We ran r²SCAN on Li2PuO3 (space group Cmmm) and found that its mean atomic volume is 12.4 A^3/atom. When L12 Pd<sub>3</sub>Lu is calculated with PBE, the mean atomic volume is 17.1 A^3/atom. As measured, it has a volume of 16.35 Å³/atom (diffraction). We ran r²SCAN on Cu<sub>3</sub>CsO<sub>2</sub> (space group P-3m1, no. 164) and found that its mean atomic volume is 21.0 A^3/atom. Measurements on it find a volume of 21.65 Å³/atom (diffraction). When CdTlBr<sub>3</sub> (space group Pnma, no. 62) is calculated with PBE, the mean atomic volume is 32.4 A^3/atom. Experiment gives it a volume of 29.86 Å³/atom (diffraction). When Dy<sub>2</sub>O<sub>3</sub> (dysprosium oxide) (space group P6<sub>3</sub>22, no. 182) is calculated with r²SCAN, the mean atomic volume is 15.2 A^3/atom. When Dy2O3 (Ia-3) is measured, the volume is 15.01 Å³/atom (diffraction). When BiLiTe<sub>2</sub> (space group Fd-3m, no. 227) is calculated with r²SCAN+rVV10, the mean atomic volume is 29.3 A^3/atom. We ran HSEsol on delafossite TaAgN<sub>2</sub> and found that its mean atomic volume is 13.1 A^3/atom. When WMnB (space group P4/m) is calculated with r²SCAN, the mean atomic volume is 11.1 A^3/atom. When HfBaNa<sub>2</sub>Si<sub>2</sub>O<sub>8</sub> (space group P-3, no. 147) is calculated with HSE06, the mean atomic volume is 13.1 A^3/atom. When Ba3CdIn2O5S2 (space group I-4m2) is calculated with r²SCAN, the mean atomic volume is 19.3 A^3/atom. When V<sub>5</sub>Ba<sub>5</sub>O<sub>14</sub> (space group P-3m1, no. 164) is calculated with r²SCAN+U, the mean atomic volume is 14.6 A^3/atom. We ran r²SCAN on La2SeS2 (space group Pnma) and found that its mean atomic volume is 26.6 A^3/atom. When CdNa<sub>2</sub>SbS<sub>4</sub> (space group P2, no. 3) is calculated with r²SCAN, the mean atomic volume is 23.6 A^3/atom. When Hf<sub>3</sub>GeO<sub>8</sub> (space group P1, no. 1) is calculated with PBE, the mean atomic volume is 11.5 A^3/atom. When NbRb<sub>2</sub>SCl<sub>5</sub> (space group P4mm, no. 99) is calculated with r²SCANh, the mean atomic volume is 29.7 A^3/atom. We ran LDA on Co<sub>2</sub>LaAs<sub>2</sub> (space group I4/mmm, no. 139) and found that its mean atomic volume is 16.3 A^3/atom. Experimentally, it has a volume of 17.21 Å³/atom (298 K, diffraction). When KPS3 (space group Immm) is calculated with r²SCAN, the mean atomic volume is 26.5 A^3/atom. We ran PBEsol on V<sub>4</sub>Ca<sub>5</sub>O<sub>9</sub> (space group C2/m, no. 12) and found that its mean atomic volume is 11.5 A^3/atom. When BeLi<sub>2</sub>GeO<sub>4</sub> (space group Pmn2<sub>1</sub>, no. 31) is calculated with r²SCAN, the mean atomic volume is 9.2 A^3/atom. When MnCaKO<sub>4</sub> (space group Fdd2, no. 43) is calculated with r²SCAN+U, the mean atomic volume is 15.0 A^3/atom. We ran r²SCAN on Ti<sub>4</sub>H<sub>5</sub> (space group P-43m, no. 215) and found that its mean atomic volume is 9.1 A^3/atom. When Ho<sub>2</sub>SeS<sub>2</sub> (space group C2, no. 5) is calculated with r²SCAN+rVV10, the mean atomic volume is 25.7 A^3/atom. We ran r²SCAN+U on FeCs<sub>3</sub>O<sub>4</sub> (space group Cmm2, no. 35) and found that its mean atomic volume is 46.2 A^3/atom. We ran r²SCAN on imiterite (HgAg<sub>2</sub>S<sub>2</sub>) (space group P2<sub>1</sub>/c, no. 14) (spin polarisation off) and found that its mean atomic volume is 20.8 A^3/atom. Measurements on HgAg2S2 (P21/c) find a volume of 20.34 Å³/atom (diffraction).